Calculated properties

- half-Heusler TiCoSb (space group F-43m): optB88-vdW bulk modulus 142 GPa
- B2 CoAl: vdW-DF2 spin moment of Co 0.00 μB
- AuI (space group P42/ncm): HSE06 calculated band gap 3.6 eV
- C15 HoIr2: r2SCAN0 lattice constant a 7.464 Å; vs lab value: a = 7.503 Å (diffraction)
- fcc Pt: BEEF-vdW lattice constant a 3.998 Å; vs lab value: a = 3.93 Å
- Ce3Al (space group P63/mmc): rev-vdW-DF2 volume 25 Å³/atom; vs lab value: volume 29.27 Å³/atom (diffraction)
- cotunnite-type CaH2 (space group Pnma): r2SCAN energy of formation -0.7 eV/atom; vs lab value: formation enthalpy -181 kJ/mol, or -0.627 eV/atom
- Tl2Hg3S4 (space group C2/c): rev-vdW-DF2 energy of formation -0.2 eV/atom
- MoOCl2 (space group C2/m): HSEsol energy of formation -1.4 eV/atom; vs lab value: formation enthalpy -126 kcal/mol (298 K)
- Mg2Pb (space group Fm-3m): r2SCAN+D4 energy of formation -0.2 eV/atom; vs lab value: formation enthalpy -52.7 kJ/mol (fluorite, 298 K)
- Ni2MnIn (space group Fm-3m): r2SCAN0 lattice constant a 6.093 Å; vs lab value: a = 6.069 Å (L21, 298 K)
- KB3O5 (space group P21/c): RPBE calculated band gap 5.2 eV
- LiF (space group Fm-3m): PBE+D3 (remark: of the electrons alone, at long wavelengths) refractive index 1.44, birefringence 0.000; vs lab value: refractive index 1.392 (single crystal, visible)
- La3CuGeSe7 (space group P63), on the r2SCAN+rVV10 structure: CAM-B3LYP calculated least direct gap 4.85 eV; vs lab value: band gap 2.0 eV (hexagonal, approximate value)
- antifluorite Rb2O (space group Fm-3m): r2SCAN+D3 energy of formation -1.1 eV/atom; vs lab value: formation enthalpy -78.9 kcal/mol (marked doubtful in source)
- orthorhombic ZnGeN2: HSEsol energy of formation -0.4 eV/atom